Computed values

Within PBE+D3, Ga3PAs2 (I-4m2, #119) (remark: without LO-TO splitting) is found to have a highest zone-center phonon of 344 cm⁻¹.
TiSiC2 (P63mc) was studied in DFT-PBEsol (remark: without LO-TO splitting), where its highest zone-center phonon equals 799 cm⁻¹.
Within DFT-PBEsol, Li2TiSiO5 (P4/nmm) (+0.75% biaxial strain in the (001) plane) (remark: without LO-TO splitting) is found to have a highest zone-center phonon of 976 cm⁻¹.
Within MACE-MPA-0 (machine-learned potential), LiC (Immm, #71) (remark: without LO-TO splitting) is found to have a highest zone-center phonon of 1764 cm⁻¹. Experimentally, it has a highest zone-centre phonon of 1872 cm⁻¹ (powder, Raman at room temperature).